Within hybrid DFT (HSE06), Sr4SbAsN in Cmcm is found to have a maximum absolute local magnetic moment on N (atomic-sphere integration) of 0.43 Bohr magnetons.

Within hybrid DFT (HSE06), Fr4CuSi2O7 in P-1 is found to have a maximum absolute local magnetic moment on Cu (atomic-sphere integration) of 0.68 Bohr magnetons.

Within hybrid DFT (HSE06), GdYb2VO6 in C2/m is found to have a maximum absolute local magnetic moment on Gd (atomic-sphere integration) of 6.84 Bohr magnetons, a maximum absolute local magnetic moment on V (atomic-sphere integration) of 1.43 Bohr magnetons and a maximum absolute local magnetic moment on Yb (atomic-sphere integration) of 0.94 Bohr magnetons.

Within hybrid DFT (HSE06), Cs3Mn2I8 in R-3m is found to have a maximum absolute local magnetic moment on Mn (atomic-sphere integration) of 4.40 Bohr magnetons.

Cu2IrCl8 in P-1 was studied in hybrid DFT (HSE06), where its maximum absolute local magnetic moment on Cu (atomic-sphere integration) equals 0.68 Bohr magnetons, its maximum absolute local magnetic moment on Ir (atomic-sphere integration) equals 0.56 Bohr magnetons and its maximum absolute local magnetic moment on Cl (atomic-sphere integration) equals 0.12 Bohr magnetons.

FeTi3(PO4)6 in R3 was studied in hybrid DFT (HSE06), where its maximum absolute local magnetic moment on Fe (atomic-sphere integration) equals 4.08 Bohr magnetons and its maximum absolute local magnetic moment on O (atomic-sphere integration) equals 0.29 Bohr magnetons.

TlMnIn2O6 in P1 was studied in hybrid DFT (HSE06), where its maximum absolute local magnetic moment on Mn (atomic-sphere integration) equals 3.37 Bohr magnetons.

Within hybrid DFT (HSE06), ScVF6 in Fm-3m is found to have a maximum absolute local magnetic moment on V (atomic-sphere integration) of 1.55 Bohr magnetons.

Within hybrid DFT (HSE06), Cs3Fe2Cl9 in P-3m1 is found to have a maximum absolute local magnetic moment on Fe (atomic-sphere integration) of 4.03 Bohr magnetons and a maximum absolute local magnetic moment on Cl (atomic-sphere integration) of 0.14 Bohr magnetons. In experiments on Cs3Fe2Cl9 (hexagonal, P63/mmc), the ordered moment is 4.23 μB (for Fe, 1.6 K, powder neutron diffraction).

Sr3ScSn2O9 in P-3m1 was studied in hybrid DFT (HSE06), where its maximum absolute local magnetic moment on O (atomic-sphere integration) equals 0.14 Bohr magnetons.

Ag2CrO2 in P-3m1 was studied in hybrid DFT (HSE06), where its maximum absolute local magnetic moment on Cr (atomic-sphere integration) equals 2.43 Bohr magnetons.

Within hybrid DFT (HSE06), PbCrAsO6 in P312 is found to have a maximum absolute local magnetic moment on Cr (atomic-sphere integration) of 1.08 Bohr magnetons.

Mg30ZnFeO32 in P4/mmm was studied in hybrid DFT (HSE06), where its maximum absolute local magnetic moment on Fe (atomic-sphere integration) equals 3.43 Bohr magnetons.

Within hybrid DFT (HSE06), BiCuNiO4 in Imma is found to have a maximum absolute local magnetic moment on Ni (atomic-sphere integration) of 1.71 Bohr magnetons, a maximum absolute local magnetic moment on Cu (atomic-sphere integration) of 0.22 Bohr magnetons and a maximum absolute local magnetic moment on O (atomic-sphere integration) of 0.13 Bohr magnetons.

BaNiCl5 in Immm was studied in hybrid DFT (HSE06), where its maximum absolute local magnetic moment on Ni (atomic-sphere integration) equals 1.01 Bohr magnetons.

Within hybrid DFT (HSE06), Ca5Si3F in I4/mcm is found to have a maximum absolute local magnetic moment on Si (atomic-sphere integration) of 0.11 Bohr magnetons.

Within hybrid DFT (HSE06), TlMgVCl6 in C2/c is found to have a maximum absolute local magnetic moment on V (atomic-sphere integration) of 1.75 Bohr magnetons.

Within hybrid DFT (HSE06), MnPuO4 in Cmmm is found to have a maximum absolute local magnetic moment on Mn (atomic-sphere integration) of 3.36 Bohr magnetons, a maximum absolute local magnetic moment on Pu (atomic-sphere integration) of 2.79 Bohr magnetons and a maximum absolute local magnetic moment on O (atomic-sphere integration) of 0.13 Bohr magnetons.

Within hybrid DFT (HSE06), Sr2BiCu3O6 in P4/mmm is found to have a maximum absolute local magnetic moment on Cu (atomic-sphere integration) of 0.69 Bohr magnetons.

Within hybrid DFT (HSE06), CsBaMnO4 in Pnma is found to have a maximum absolute local magnetic moment on Mn (atomic-sphere integration) of 1.56 Bohr magnetons.

Ca3Cu2O4F2 in I4/mmm was studied in hybrid DFT (HSE06), where its maximum absolute local magnetic moment on Cu (atomic-sphere integration) equals 0.66 Bohr magnetons.

Fr2MnF5 in P4/mmm was studied in hybrid DFT (HSE06), where its maximum absolute local magnetic moment on Mn (atomic-sphere integration) equals 3.30 Bohr magnetons.

CdVBr4 in C2/m was studied in hybrid DFT (HSE06), where its maximum absolute local magnetic moment on V (atomic-sphere integration) equals 2.60 Bohr magnetons.

Within hybrid DFT (HSE06), Cs3KZn2F9 in P-3m1 is found to have a maximum absolute local magnetic moment on Zn (atomic-sphere integration) of 0.12 Bohr magnetons and a maximum absolute local magnetic moment on F (atomic-sphere integration) of 0.11 Bohr magnetons.

LiPdGeO4 in Imma was studied in hybrid DFT (HSE06), where its maximum absolute local magnetic moment on Pd (atomic-sphere integration) equals 0.54 Bohr magnetons and its maximum absolute local magnetic moment on O (atomic-sphere integration) equals 0.14 Bohr magnetons.

Within hybrid DFT (HSE06), Rb3K2UO6 in C2/m is found to have a maximum absolute local magnetic moment on O (atomic-sphere integration) of 0.17 Bohr magnetons.

MgNi2O4 in C2/m was studied in hybrid DFT (HSE06), where its maximum absolute local magnetic moment on Ni (atomic-sphere integration) equals 1.70 Bohr magnetons and its maximum absolute local magnetic moment on O (atomic-sphere integration) equals 0.17 Bohr magnetons.

ordered VI0.5Br2.5 in P1 was studied in hybrid DFT (HSE06), where its maximum absolute local magnetic moment on V (atomic-sphere integration) equals 1.81 Bohr magnetons.

Within hybrid DFT (HSE06), MgCo4(P2O7)4 in P1 is found to have a maximum absolute local magnetic moment on Co (atomic-sphere integration) of 3.14 Bohr magnetons and a maximum absolute local magnetic moment on O (atomic-sphere integration) of 0.39 Bohr magnetons.

Sr2BiPtO6 in C2/m was studied in hybrid DFT (HSE06), where its maximum absolute local magnetic moment on Pt (atomic-sphere integration) equals 0.47 Bohr magnetons.

K2NF7 in P-1 was studied in hybrid DFT (HSE06), where its maximum absolute local magnetic moment on F (atomic-sphere integration) equals 0.49 Bohr magnetons.

Na4FePtO6 in C2 was studied in hybrid DFT (HSE06), where its maximum absolute local magnetic moment on Fe (atomic-sphere integration) equals 4.03 Bohr magnetons and its maximum absolute local magnetic moment on Pt (atomic-sphere integration) equals 0.37 Bohr magnetons.